{"formula": "K3B2Nb3O12", "sg": "No. 189", "xc": "r2SCAN", "density [g/cc]": 3.847, "avg. NN distance rNN [Å]": 1.843, "lattice parameter along the a axis [Å]": 8.828, "c-axis length [Å]": 3.898, "average bond length from Nb to its 6 closest atoms [Å]": 1.978, "measured": "a = 8.779, c = 3.983 Å (diffraction)"}
{"formula": "ordered Ge0.5Sn0.5Si2N4", "sg": "No. 6", "xc": "PBEsol", "density [g/cc]": 4.246, "avg. NN distance rNN [Å]": 1.762, "lattice parameter along the a axis [Å]": 7.755, "unit-cell parameter b [Å]": 3.017, "c-axis length [Å]": 7.901, "conventional unit cell angle β [°]": 118.4}
{"formula": "ordered PbCdSnTe0.5Se2.5", "sg": "No. 8", "xc": "PBEsol", "density [g/cc]": 7.302, "avg. NN distance rNN [Å]": 2.900, "lattice parameter along the a axis [Å]": 18.43, "unit-cell parameter b [Å]": 4.227, "c-axis length [Å]": 8.400, "conventional unit cell angle β [°]": 103.5}
{"formula": "ordered Na2Sr0.5Ca0.5V4O12", "sg": "No. 89", "xc": "PBEsol", "density [g/cc]": 3.090, "avg. NN distance rNN [Å]": 1.805, "lattice parameter along the a axis [Å]": 10.45, "c-axis length [Å]": 4.977, "average bond length from Sr to its 8 closest atoms [Å]": 2.540, "average bond length from Ca to its 8 closest atoms [Å]": 2.448}
{"formula": "SnSiGe2", "sg": "P-4m2", "xc": "PBEsol", "density [g/cc]": 4.924, "avg. NN distance rNN [Å]": 2.481, "average bond length from Si to its 4 closest atoms [Å]": 2.439, "average bond length from Sn to its 4 closest atoms [Å]": 2.605}
{"formula": "C40 tantalum digermanide", "xc": "PBEsol", "density [g/cc]": 11.41, "avg. NN distance rNN [Å]": 2.653, "lattice parameter along the a axis [Å]": 4.943, "c-axis length [Å]": 6.732, "average bond length from Ge to its 14 closest atoms [Å]": 2.936, "measured": "density = 11.392 g/cm³ (CrSi2 type, X-ray density), a = 4.943 Å (CrSi2 type)"}
{"formula": "ordered Hf0.25Zr0.25Ti0.5S2", "sg": "No. 1", "xc": "PBE", "density [g/cc]": 4.570, "avg. NN distance rNN [Å]": 2.454, "lattice parameter along the a axis [Å]": 5.988, "unit-cell parameter b [Å]": 6.029, "c-axis length [Å]": 6.261, "average bond length from Hf to its 7 closest atoms [Å]": 2.599}
{"formula": "ellisite (Tl3AsS3)", "xc": "r2SCAN", "density [g/cc]": 6.733, "avg. NN distance rNN [Å]": 2.596, "lattice parameter along the a axis [Å]": 9.705, "c-axis length [Å]": 7.113, "nearest-neighbor distance averaged over S atoms [Å]": 2.259, "measured": "density = 7.1 g/cm³ (ellisite, synthetic), a = 9.57, c = 6.991 Å (diffraction)"}
{"formula": "Mn2Fe3Co3", "sg": "No. 166", "xc": "PBEsol", "density [g/cc]": 8.600, "avg. NN distance rNN [Å]": 2.414, "lattice parameter along the a axis [Å]": 7.933, "c-axis length [Å]": 4.827, "average bond length from Fe to its 8 closest atoms [Å]": 2.424, "average bond length from Co to its 8 closest atoms [Å]": 2.424}
{"formula": "Ti4Ta2MoWSi8", "sg": "Amm2", "xc": "r2SCAN", "density [g/cc]": 7.346, "avg. NN distance rNN [Å]": 2.612, "lattice parameter along the a axis [Å]": 8.106, "unit-cell parameter b [Å]": 6.068, "c-axis length [Å]": 9.723, "average bond length from Mo to its 12 closest atoms [Å]": 2.762}
{"formula": "MgZn3F8", "sg": "Immm", "xc": "PBEsol", "density [g/cc]": 4.492, "avg. NN distance rNN [Å]": 2.007, "lattice parameter along the a axis [Å]": 6.238, "unit-cell parameter b [Å]": 6.637, "c-axis length [Å]": 6.650, "average bond length from Mg to its 6 closest atoms [Å]": 1.999}
{"formula": "Na2BiSbO6", "sg": "R3", "xc": "r2SCAN", "density [g/cc]": 5.771, "avg. NN distance rNN [Å]": 2.079, "lattice parameter along the a axis [Å]": 5.458, "c-axis length [Å]": 15.82, "average bond length from Sb to its 6 closest atoms [Å]": 2.007, "average bond length from Bi to its 6 closest atoms [Å]": 2.122}